With HSE06+D3, we obtain for In4P6S18 [P2_1/c] a calculated direct gap Eg^dir of 2.79 eV. With revPBE+D3, we obtain for chalcanthite (CuSO4·5H2O) a Cu spin magnetic moment ms of 0.70 μB. Calculations on alpha-Ta2SrO6 with r2SCAN yield an enthalpy of formation of -3.30 eV/atom. Calculations on NiLuSi3 [Cmmm] with HSEsol yield a ΘD of 505 K. Calculations on KAsSe2 [Cc] with SCAN yield a lattice constant a of 7.802 angstrom, a unit-cell parameter b of 10.670 angstrom, a cell parameter along the c axis of 12.704 angstrom and a crystallographic angle β of 108.08 degrees. Calculations on KB6 [Pm-3m] with PBE0 yield a calculated bandgap of 0.00 eV. Experimentally, Nb2CaO6 (Pbcn) has a = 14.981, b = 5.749, c = 5.224 Å (powder, X-ray diffraction, on the paper's own axes). Calculations on Nb2CaO6 [Pbcn] with PBEsol yield a lattice constant a of 14.952 angstrom, a unit-cell parameter b of 5.763 angstrom and a cell parameter along the c axis of 5.192 angstrom. As measured, CaF2 (Fm-3m) has a volume of 13.50 Å³/atom (100 K, diffraction). Calculations on CaF2 [Fm-3m] with vdW-DF2 yield a volume per atom of 14.2 A^3/atom. In the lab, Ga5Gd3O12 (Ia-3d) shows a C44 of 90.4 GPa (garnet). With r²SCAN+D4, we obtain for Ga5Gd3O12 [Ia-3d] an elastic constant C33 of 290 GPa, an elastic constant C44 of 89.7 GPa and an elastic constant C66 of 89.7 GPa. Experiment gives InYO3 (P63cm) a = 6.26, c = 12.249 Å (hexagonal YMnO3 type). With r²SCAN+D4, we obtain for h-InYO3 a lattice constant a of 6.274 angstrom and a cell parameter along the c axis of 12.248 angstrom. With r²SCAN+rVV10, we obtain for Heusler GaVCo2 a Co spin magnetic moment ms of 1.11 μB and a V spin magnetic moment ms of 0.01 μB. Calculations on scheelite-type MoBaO4 [I4_1/a] (geometry: r2SCAN-rVV10) with r2SCAN yield an ε∞ of 3.43. When AlTa4C3 (P63/mmc) is measured, the highest zone-centre phonon is 685 cm⁻¹ (α, highest Raman-active mode, E1g, Raman spectroscopy). With r²SCAN+rVV10, we obtain for AlTa4C3 MAX phase (remark: without LO-TO splitting) a highest-frequency Γ mode without LO–TO splitting of 686 1/cm. Experimentally, Cu3NbSe4 (P-43m) has a smallest direct gap of 2.45 eV (powder, optical absorption). Calculations on sulvanite Cu3NbSe4 [P-43m] with r²SCAN0 yield a calculated direct gap Eg^dir of 3.64 eV. With rev-vdW-DF2, we obtain for Bi2Ba3TeO9 [P-3c1] an enthalpy of formation of -2.08 eV/atom. Calculations on CrP4 [C2/c] with PBE yield a total magnetic moment per atom of 0.00 μ_B/atom.